First-principles data

Task: estimate the DFT-r2SCAN result for hexagonal barium carbonate (BaCO3) in P6_3mc.
Answer: maximum phonon frequency ω_max at the Gamma point (no NAC) 1445 cm-1, phonon frequency ω of the strongest Raman-active mode with 120 < ω < 400 cm⁻¹ 143 cm-1, dS/dΩ of the strongest Raman line within 120–400 cm⁻¹ 113.3 10⁻⁹ per cm and steradian, Raman efficiency summed over all non-longitudinal modes between 120 and 400 cm⁻¹ 188.2 10⁻⁹ per cm and steradian and peak area of the strongest Raman mode in the 120–400 cm⁻¹ region normalized to the area of the entire spectrum 46 %
In experiments on BaCO3 (Pnma), the highest zone-centre phonon is 1520 cm⁻¹ (unpolarised Raman).

Q: What does r²SCAN+rVV10 give for LaRu2Si2 in I4/mmm?
A: The magnetic moment per atom is 0.00 μ_B/atom.

Q: What does DFT-r2SCAN give for Na2WO4 in Fd-3m (temperature: 300)?
A: The r2SCAN Boltzmann-transport lattice thermal conductivity κ_l along the best-conducting direction at 300 K is 2.43 W/m-K, the directionally averaged lattice thermal conductivity κ_l at 300 K for a monoisotopic composition (Peierls–Boltzmann equation, r2SCAN) is 2.46 W/m-K, the four-phonon contribution to the total scattering rate of heat-carrying phonons at 300 K (BTE, r2SCAN) is 12 % and the MFP below which phonons contribute 50% of κ_lat at 300 K (r²SCAN, BTE) is 10.6 nm.

Task: estimate the DFT-r2SCAN result for orthorhombic Rb2Se3 in Cmc2_1.
Answer: volume 34.5 Å^3/atom
When it is measured, the volume is 34.02 Å³/atom (diffraction).

Task: estimate the r²SCAN+rVV10 result for cubic cesium tin(IV) iodide (Cs2SnI6) in Fm-3m.
Answer: magnetic moment per atom 0.00 μ_B/atom

Q: What does r²SCAN+U give for fluorite-type MgF2 in Fm-3m?
A: The formation enthalpy is -3.69 eV/atom.
When MgF2 (P42/mnm) is measured, the formation enthalpy is -268.4 kcal/mol (single crystal, 298.15 K, reaction calorimetry).

Task: estimate the DD-r²SCANH with spin-orbit coupling result for rhombohedral GaRhO3 in R3m.
Answer: calculated energy band gap 3.59 eV

Q: What does DFT-r2SCAN give for trigonal SrHgSbH in P3m1?
A: The formation enthalpy is -0.56 eV/atom.

Task: estimate the DFT-r2SCAN result for Pt2TlSb in P-6m2.
Answer: formation enthalpy -0.32 eV/atom

Q: What does DFT-PBEsol give for Ca7NiGe in P-6m2?
A: The mass density is 2.16 g/cm^3 and the density of states at the Fermi energy is 1.07 per eV per atom.

Q: What does r²SCAN+D4 give for β-molybdenum trioxide in P2_1/c?
A: The formation enthalpy is -2.09 eV/atom.
As measured, MoO3 (orthorhombic MoO3 type, Pnma) has a formation enthalpy of -180.3 kcal/mol (298 K).

Q: What does r²SCAN+rVV10 give for rhombohedral Bi2SnS4 in R-3m?
A: The magnetic moment per atom is 0.00 μ_B/atom.